{"compound": "Sn2ZrTiO6 (tin zirconium titanium oxide)", "space_group": "P4mm", "method": "DFT (PBEsol)", "ρ [g/cm^3]": 5.866, "mean nearest-neighbour distance [angstrom]": 2.025, "a [angstrom]": 3.924, "c [angstrom]": 8.686, "average nearest-neighbor distance at the 4-coordinate Sn site [angstrom]": 2.391}
{"compound": "Co2GeSi", "space_group": "P2_1", "system": "uniaxial strain ε = -1.2% along [001]", "method": "DFT (PBEsol)", "longest Si–X distance (X = first-shell neighbor) [angstrom]": 2.798, "average Poisson strain [%]": 0.370}
{"compound": "LaYTa2O8 (lanthanum yttrium tantalum oxide)", "space_group": "C2", "method": "SevenNet-l3i5 (machine-learned potential)", "modulus of rigidity (Hill average) [GPa]": 59.07, "polycrystalline Young's modulus (Hill) [GPa]": 154.7, "Poisson's ratio νH in the Hill approximation": 0.309, "polycrystalline longitudinal sound velocity [km/s]": 5.363, "polycrystalline transverse sound velocity [km/s]": 2.818, "Debye temperature from elastic constants [K]": 395.5}
{"compound": "PdCrO2", "space_group": "R-3m", "method": "DFT-LDA", "remark": "not the ground state; doubtful", "electronic density of states near the Fermi level (within about 0.2 eV) [states/eV per atom]": 0.563, "spin polarisation in the vicinity of the Fermi level [%]": 28.46}
{"compound": "anti-Ruddlesden–Popper Ca4As2O", "space_group": "I4/mmm", "system": "+2% uniaxial strain along [001]", "method": "MACE-MPA-0 (machine-learned potential)", "remark": "without LO-TO splitting", "maximum zone-center phonon frequency (no LO-TO splitting) [cm^-1]": 407}
{"compound": "Ir2GeSi2", "space_group": "I4/mmm", "method": "MACE-MPA-0 (machine-learned potential)", "cell volume per atom [Å³ per atom]": 15.9}
{"compound": "ScZn2S3F", "space_group": "P-6m2", "method": "PET-MAD-S 1.6 (machine-learned potential)", "second-order elastic constant C44 [GPa]": 1.49, "Poisson's ratio νH in the Hill approximation": 0.442}
{"compound": "TaTiWMo", "space_group": "Pmmn", "method": "MACE-MPA-0 (machine-learned potential)", "cell volume per atom [Å³ per atom]": 16.5}
{"compound": "Cd3TeS2", "space_group": "Cmc2_1", "system": "uniaxial strain ε = +3.6% along [100]", "method": "DFT-LDA", "cell volume per atom [Å³ per atom]": 27.3}
{"compound": "PtIrGeSi", "space_group": "Pmn2_1", "system": "+2% uniaxial deformation along [010], cell otherwise fixed", "method": "DFT (PBE)", "calculated energy gap [eV]": 0.00}
{"compound": "CaTiO3 (calcium titanium oxide)", "space_group": "Pm-3m", "system": "lattice fixed to that of PbTiO3", "method": "r2SCAN meta-GGA", "remark": "doubtful", "hole effective mass (harmonic mean over directions) [m_e]": 1.209}
{"compound": "cubic SrTiO3", "system": "+3% equibiaxial strain in (001)", "experiment": "unstrained SrTiO3 (Pm-3m): volume = 11.91 Å³/atom (diffraction)", "method": "rigid-ion Morse (force field)", "cell volume per atom [Å³ per atom]": 12.5}
{"compound": "Si2CGe", "space_group": "P-4m2", "method": "DFT (PBE)", "electronic density of states near the Fermi level (within about 0.2 eV) [states/eV per atom]": 0.207}
{"compound": "La3Mn5SnO14", "space_group": "P321", "method": "PBE+U", "ΔEf [eV atom⁻¹]": -2.51}
{"compound": "GaSc5N6 (gallium scandium nitride)", "space_group": "P-6m2", "system": "uniaxial strain ε = +1.5% along [0001]", "method": "r2SCAN meta-GGA", "calculated minimum direct energy gap [eV]": 1.787}
{"compound": "SnSi2C3", "space_group": "P6_3mc", "method": "DFT-LDA", "hole effective mass (harmonic mean over directions) [m_e]": 0.574}
{"compound": "SnWO5 (tin tungsten oxide)", "space_group": "Pmc2_1", "system": "uniaxial strain ε = +1% along [001]", "method": "r2SCAN meta-GGA", "frequency of the lowest Γ-point optical mode (negative values denote imaginary frequencies) [cm^-1]": 38.57, "average high-frequency dielectric constant": 3.557, "isotropically averaged refractive index n(λ → ∞)": 1.886}
{"compound": "orthorhombic PtSi", "experiment": "volume = 14.95 Å³/atom (diffraction)", "method": "DFT (PBE)", "cell volume per atom [Å³ per atom]": 15.3}
{"compound": "SnSiC2", "space_group": "P-4m2", "system": "uniaxial strain ε = +1.6% along [100]", "method": "DFT (PBE)", "calculated minimum direct energy gap [eV]": 1.894}
{"compound": "Zr7C3N4", "space_group": "C2/m", "method": "MACE-MPA-0 (machine-learned potential)", "B0 [GPa]": 254}
{"compound": "HfTiV2O8 (hafnium titanium vanadium oxide)", "space_group": "Cmm2", "system": "uniaxial strain ε = -2.4% along [100]", "method": "DFT (PBE)", "longest V–X distance (X = first-shell neighbor) [angstrom]": 2.184, "average Poisson strain [%]": 0.853}
{"compound": "Ag2InSbO5", "space_group": "P4mm", "method": "CHGNet 0.3.0 (machine-learned potential)", "cell volume per atom [Å³ per atom]": 15.1}
{"compound": "Ag2PbBiI (silver lead bismuth iodide)", "space_group": "P3m1", "method": "rev-vdW-DF2", "B0 [GPa]": 32}
{"compound": "orthorhombic-II ZrO2", "experiment": "ZrO2 (phase not stated): band gap = 5.6 eV (nominal reported gap)", "method": "DFT (PBE)", "calculated energy gap [eV]": 2.97}
{"compound": "rocksalt ZrN", "experiment": "volume = 11.99 Å³/atom (diffraction)", "method": "PET-OMat-S (machine-learned potential)", "cell volume per atom [Å³ per atom]": 12.1}
{"compound": "Hf2TaGeO8", "space_group": "Pmm2", "system": "at p = 3 GPa", "method": "DFT (PBEsol)", "longest O–X distance (X = first-shell neighbor) [angstrom]": 2.631, "ΔV/V0 [%]": -1.652}
{"compound": "NbMo3S3Se2Te3", "space_group": "Pm", "method": "PBE+D3(BJ)", "a [angstrom]": 5.776, "b [angstrom]": 3.271, "c [angstrom]": 13.15, "ρ [g/cm^3]": 6.813, "mean nearest-neighbour distance [angstrom]": 2.511, "conventional unit cell angle β [degrees]": 93.03}
{"compound": "InGaSeTe", "space_group": "P3m1", "method": "rev-vdW-DF2", "cell volume per atom [Å³ per atom]": 30.4}
{"compound": "SnGe3Si2N8", "space_group": "Pm", "method": "DFT (PBEsol)", "min. Sn–1NN distance [angstrom]": 1.954, "longest Sn–X distance (X = first-shell neighbor) [angstrom]": 2.035}
{"compound": "CuCl2", "space_group": "Pnnm", "system": "-3% biaxial strain in the (010) plane", "experiment": "unstrained CuCl2 (phase not stated): density = 3.4 g/cm³ (monoclinic crystals)", "method": "rev-vdW-DF2", "a [angstrom]": 3.709, "b [angstrom]": 11.11, "c [angstrom]": 3.185, "ρ [g/cm^3]": 3.402, "mean nearest-neighbour distance [angstrom]": 2.253, "min. Cu–1NN distance [angstrom]": 2.253}
{"compound": "wurtzite GaN", "space_group": "P63mc", "experiment": "band gap = 3.39 eV (wurtzite, 298 K)", "method": "DFT-LDA", "calculated minimum direct energy gap [eV]": 1.973}
{"compound": "gamma-InSe", "space_group": "R3m", "system": "+1.6% uniaxial strain along [11-20]", "experiment": "unstrained InSe (γ, R3m): hole mass = 0.73 m_e (in the basal plane, photoluminescence)", "method": "GLLB-SC", "hole effective mass (harmonic mean over directions) [m_e]": 0.154}